1. Cd₂SSe in P3m1, No. 156, -4.5% isotropic strain within the (0001) plane: DFT-PBEsol strain energy per atom 31.68 meV/atom, mean in-plane stress (negative in compression) -4.262 GPa
2. TaNbP₂ in Imm2, No. 44, (010) plane strained biaxially by -3%, remaining dimensions unchanged: PET-MAD-S 1.6 (machine-learned potential) (remark: without LO-TO splitting) highest Γ-point phonon frequency 409 cm^-1
3. Heusler TaRu2Al in Fm-3m, on the lattice of MoRu2Al: DFT-PBE density of electronic states g(E) within roughly 0.2 eV on either side of the Fermi level 0.037 states/eV per atom
4. VSe2, sheet, -1% biaxial strain in its plane: DFT-PBE magnetization M 0.33 μB per atom
5. MnPt₆Si in P4/mmm, No. 123: DFT-PBEsol (remark: not the ground state; doubtful) maximum local spin moment 3.783 μB
6. BaSrRuHfO₆ in F4̄3m, No. 216: MACE-MPA-0 (machine-learned potential) (remark: without LO-TO splitting) highest Γ-point phonon frequency 755 cm^-1
7. HfZr₂TiO₈ in I4̄2m, No. 121, -1% isotropic strain within the (110) plane: DFT-HSE06 calculated VBM–CBM gap 5.12 eV
8. SnGeSiS₆ in Cc, No. 9, -3% isotropic strain within the (001) plane: HSE06@PBE calculated VBM–CBM gap 2.70 eV
9. Si₂CGe in R3m, No. 160, -1% isotropic strain within the (0001) plane: DFT (LDA) density of electronic states g(E) within roughly 0.2 eV on either side of the Fermi level 0.203 states/eV per atom
10. Fe₅Co₂PdNi₂ in P4/mmm, No. 123, under 4 GPa pressure: EAM (force field) volume per atom 11.5 Å^3/atom
11. HgS in P6₃mc, No. 186: PET-MAD-S 1.6 (machine-learned potential) volume per atom 26.1 Å^3/atom; vs expt.: HgS (F-43m): volume 25.05 Å³/atom (diffraction)
12. Ti₃Ir₃GeSi₂ in P6̄2m, No. 189: PET-OMat-S (machine-learned potential) volume per atom 15.0 Å^3/atom
13. TiC₂ in P6/mmm, No. 191: PET-OMat-S (machine-learned potential) (remark: doubtful: it relaxed to a cell whose proportions differ from the given one's by over 8%) volume per atom 8.5 Å^3/atom
14. FePtP in P6̄2m, No. 189: DFT-PBE volume per atom 14.0 Å^3/atom
15. Mn₆ZnGeC₂ in P4/mmm, No. 123, +1% uniaxial strain parallel to [001]: SevenNet-l3i5 (machine-learned potential) volume per atom 11.3 Å^3/atom
16. TiSe2O6 in P21/c, +1.5% biaxial strain in the (100) plane: DFT-PBE (remark: without LO-TO splitting) highest Γ-point phonon frequency 863 cm^-1
17. rock-salt BaSe in Fm-3m: DFT (LDA) (remark: without LO-TO splitting) highest Γ-point phonon frequency 113 cm^-1; vs expt.: highest zone-centre phonon 100 cm⁻¹ (infrared reflection TO mode)
18. MoSSe in P6̄m2, No. 187, under +2.25% shear between [112̄0] and [11̄00]: SevenNet-0+D3(BJ) (machine-learned potential) lowest zone-centre optic mode frequency (negative when imaginary) 19.56 cm^-1
19. WTiNb₂O₈ in Pm, No. 6, +0.5% uniaxial strain parallel to [001]: DFT-PBEsol longest W–neighbour distance in the first coordination sphere 2.047 angstrom, mean transverse normal strain -0.208 %
20. GeSnSTe in P4/mmm, at 1 GPa: MACE-MPA-0 (machine-learned potential) volume per atom 25.9 Å^3/atom
21. LaLi₂In in Fm3̄m, No. 225, under 0.5 GPa pressure: DFT-PBEsol a 7.002 angstrom, ρ 5.177 g/cc, mean nearest-neighbour distance 3.032 angstrom, shortest In–X distance (X in the first shell) 3.032 angstrom, longest In–neighbour distance in the first coordination sphere 3.032 angstrom, relative volume variation -1.140 %
22. YGaN2 in R-3m: rev-vdW-DF2 (remark: doubtful) electron effective mass m* 0.42 m_e
23. NbO₂, atomically thin sheet: revPBE WF 6.91 eV
24. skutterudite IrSb₃, -1.6% uniaxial strain parallel to [111]: DFT-r2SCAN strain energy per atom 3.121 meV/atom, uniaxial stress (+ tensile, − compressive) -2.449 GPa
25. MnCoGeSi in P2₁, No. 4: DFT-PBEsol (remark: doubtful) magnetization M 0.37 μB per atom
26. trigonal Se in P3121, -1% uniaxial strain along [11-20]: PBE+D3(BJ) (remark: doubtful: it relaxed to a cell whose proportions differ from the given one's by over 8%) hole effective mass mh* harmonically averaged over directions 0.232 m_e, strain energy per atom 0.204 meV/atom, uniaxial stress (+ tensile, − compressive) -0.234 GPa; vs expt.: unstrained Se (trigonal, P3121): hole mass 1.4 m_e (density-of-states)
27. SiGe₅Sb₈ in Pm, No. 6: PET-MAD-S 1.6 (machine-learned potential) enthalpy of formation 0.29 eV per atom
28. Zr₂CoAg in Amm2, No. 38, -1.5% isotropic strain within the (010) plane: DFT-PBE longest Ag–neighbour distance in the first coordination sphere 3.403 angstrom, strain along the (010) plane normal 2.316 %
29. InGaMgO₄ in R3m, No. 160, +3% isotropic strain within the (0001) plane: DFT-PBEsol a 3.446 angstrom, c-axis lattice parameter 24.62 angstrom, ρ 5.369 g/cc, mean nearest-neighbour distance 1.990 angstrom, shortest In–X distance (X in the first shell) 2.216 angstrom, longest In–neighbour distance in the first coordination sphere 2.245 angstrom
30. GeSi3O8 in Pmmm: vdW-DF-cx electron effective mass m* 0.43 m_e
31. NbSe₂, atomically thin sheet, +2.4% in-plane uniaxial strain perpendicular to the shortest lattice vector: rSCAN density of electronic states g(E) within roughly 0.2 eV on either side of the Fermi level 0.869 states/eV per atom
32. GeNi₂O₄ in I4̄2m, No. 121, fixed GeCu₂O₄ cell: DFT-PBE (remark: doubtful) density of electronic states g(E) within roughly 0.2 eV on either side of the Fermi level 0.567 states/eV per atom, spin polarisation in the vicinity of the Fermi level -9.89 %